First-principles data

According to r²SCAN+rVV10, orthorhombic GeB2Se5 [C222_1] has an energy of formation of -0.13 eV per atom. At the r²SCAN+rVV10 level, rhombohedral GeSbAsSe5 [R3m] shows a volume of 24.0 Å³ per atom. According to DFT (r2SCAN), orthorhombic Ti3Si7 [Cmcm] has a volume of 14.3 Å³ per atom. At the DFT (r2SCAN) level, triclinic Mo6Sr8O21 [P1] shows a shear modulus of 66 GPa and a Young's modulus of 171 GPa. At the r²SCAN+U level, rhombohedral Cr8Sc7MgCsF48 [R3m] (remark: the magnetic order is undecided) shows a largest atomic moment of 2.39 μB, a magnetisation of 0.00 T and a lead of parallel spins over the best other order of -1 meV per magnetic atom. At the DFT (r2SCAN) level, monoclinic CrLi4Si5N10 [Cm] shows a bulk modulus of 152 GPa. According to DFT (r2SCAN), the (111) surface of tetragonal Al4CuMn4Ge [P4/m] has a work function of 4.20 eV. At the r²SCAN+U level, hexagonal RhFeO3 [P6_3/mmc] shows an energy of formation of -1.33 eV per atom. At the DFT (r2SCAN) level, triclinic KCs5AsI3 [P1] (non-spin-polarized) shows a density of 2.97 g/cm³ and a cohesive energy of 2.26 eV/atom. According to r²SCAN with spin-orbit coupling, self-consistent, orthorhombic Fe4Re [Fmmm] has a self-consistent anisotropy constant K in r2SCAN of 1.43 MJ/m³ and a self-consistent anisotropy energy per magnetic atom in r2SCAN of 0.139 meV. At the DFT (r2SCAN) level, monoclinic InCuBa2S4 [P2_1/m] shows a calculated least direct gap of 1.58 eV. According to DFT (r2SCAN), Fe2CoCu [P4/mmm] has a net moment of 1.94 μB per atom. According to r²SCAN+rVV10, monoclinic RhScTe3 [Cm] (non-spin-polarized) has a volume of 25.8 Å³ per atom. According to r²SCAN+rVV10, trigonal RhSbTeO6 [P-31c] has a volume of 12.0 Å³ per atom. At the DFT (r2SCAN) level, monoclinic TaCu2O3 [P2] shows a density of 7.54 g/cm³, an energy above competing phases of 42 meV/atom, a cohesive energy of 5.93 eV/atom and a states at Fermi level of 0.05 per eV per atom. According to r²SCAN+rVV10, orthorhombic SnMnS2 [Pmn2_1] has a density of 4.25 g/cm³, an energy above competing phases of 22 meV/atom and a cohesive energy of 4.06 eV/atom. At the a learned potential, harmonic, on a structure that the potential relaxed and DFT didn't level, clinopyroxene magnesium metagermanate [C2/c] shows a lowest optical phonon at Γ (negative if imaginary) by a learned potential of 123 cm⁻¹, a highest phonon at Γ without the LO shift by a learned potential of 881 cm⁻¹, a lowest phonon among the waves that double the cell (negative if imaginary) by a learned potential of 86 cm⁻¹, a most imaginary phonon (negative, or 0 if there is none) by a learned potential of 0 cm⁻¹, a top of the phonon spectrum by a learned potential of 950 cm⁻¹ and a mean phonon frequency by a learned potential of 431 cm⁻¹. Experimentally, it has a highest zone-centre phonon of 859 cm⁻¹ (powder, micro-Raman spectroscopy). According to r²SCAN+rVV10, V2O5 [C2] has an energy of formation of -2.17 eV per atom. In the lab, V2O5 (Pmmn) shows a formation enthalpy of -1556 kJ/mol (298 K). At the DFT (r2SCAN) level, trigonal Ga6MnV11N6 [P31m] shows a shear modulus of 113 GPa and a Young's modulus of 272 GPa. According to r²SCAN+rVV10, monoclinic PdNi2Fe2As4 [Cm] has a largest atomic moment of 3.00 μB and a size of the spin polarisation at Fermi level of 18 %. According to DFT (r2SCAN), tetragonal Al4CoFe3 [I4/mmm] has an energy of formation of -0.28 eV per atom. At the r²SCAN+U level, Mn2GeWO6 [P21/c] shows a volume of 10.4 Å³ per atom. At the DFT (r2SCAN) level, the (02-21) surface of EuGe2-type strontium digermanide shows a work function of 3.56 eV. At the DFT (r2SCAN) level, tetragonal BeV12Nb4B9 [P4/mcc] shows a density of 6.35 g/cm³, an energy above competing phases of 76 meV/atom, a cohesive energy of 6.06 eV/atom and a states at Fermi level of 0.64 per eV per atom.